Calculated properties

BaSr$_{4}$S$_{5}$ (No. 166) | r²SCANh | cell volume per atom: 28.6 A^3/atom
BaCuScSe3 (Cmcm) | r²SCAN | magnetic moment: 0.00 Bohr magnetons per atom
Rb$_{2}$CaBeF$_{6}$ (No. 225) | r²SCAN+rVV10 | magnetic moment: 0.00 Bohr magnetons per atom
bismuth trifluoride (No. 225), compare: structure | PBEsol against the same structure | relative energy ΔE$_{PBEsol}$ referenced to the lower-energy structure reported for the trial: 222 meV per atom
YSeS (P21/c) | r²SCAN | heat of formation: -1.87 eV atom⁻¹
half-Heusler TiPtSn | r²SCAN | ρ$_{calc}$: 10.13 g/cm³ | decomposition energy (negative if stable): -258 meV per atom | cohesive energy: 5.45 eV atom⁻¹
dinickel nitride (No. 123) | r²SCAN | ρ$_{calc}$: 7.79 g/cm³ | decomposition energy (negative if stable): 95 meV per atom | cohesive energy: 4.61 eV atom⁻¹ | density of states at the Fermi energy: 0.66 per eV per atom
Hg3Te2Br2 (I213) | r²SCAN+rVV10 | calculated energy gap: 1.93 eV [experiment: band gap = 2.5 eV]
Sm$_{2}$Rh$_{3}$Ga (No. 166) | r²SCAN | heat of formation: -0.88 eV atom⁻¹
AgCrF$_{5}$ (No. 47) | r²SCAN+U | ρ$_{calc}$: 4.34 g/cm³ | density of states at the Fermi energy: 0.035 per eV per atom
Li$_{3}$AuC$_{4}$ (No. 166) | DD-r²SCANH with spin-orbit coupling | minimum direct energy gap less the fundamental gap with the dielectric-dependent hybrid DD-r²SCANH: 0.14 eV
PrAl₂Si₂ (P3̄m1, trigonal) | PBE | heat of formation: -0.39 eV atom⁻¹
ScVO4 (P3112) | r²SCAN | magnetic moment: 0.00 Bohr magnetons per atom
SrOsO$_{4}$ (No. 7) | r²SCAN | cell volume per atom: 13.3 A^3/atom
Gd3Cu3Sb4 (I-43d) | r²SCAN | calculated energy gap: 0.30 eV
C$_{2}$N$_{4}$S$_{2}$ (No. 12) | r²SCAN+D4 | heat of formation: 0.36 eV atom⁻¹
Ba2NiWO6 (Fm-3m) | r²SCAN+U | cell volume per atom: 13.2 A^3/atom [experiment: volume = 13.12 Å³/atom (diffraction)]
BiGa(BO3)2 (R-3) | DD-r²SCANH with spin-orbit coupling | calculated energy gap: 5.40 eV
Cs$_{2}$NaGaAs$_{2}$ (No. 72) | PBE | calculated energy gap: 0.87 eV
bismuth dioxide (No. 15) | r²SCAN+D4 | ρ$_{calc}$: 9.40 g/cm³ | decomposition energy (negative if stable): 33 meV per atom
Ba$_{2}$PrTaO$_{6}$ (No. 12) | the free ion's multiplets | effective magnetic moment of the free f ion at 300 K: 3.6 Bohr magnetons
Ca$_{2}$Zn$_{3}$Ga (No. 194) | LDA | heat of formation: -0.38 eV atom⁻¹
NaLi$_{2}$B$_{2}$O$_{4}$F (No. 38) | r²SCAN | ρ$_{calc}$: 2.32 g/cm³ | decomposition energy (negative if stable): 59 meV per atom | cohesive energy: 5.47 eV atom⁻¹
Li$_{3}$CrCl$_{6}$ (No. 12) | r²SCAN+U (remark: the magnetic order is undecided) | magnetic moment: 0.30 Bohr magnetons per atom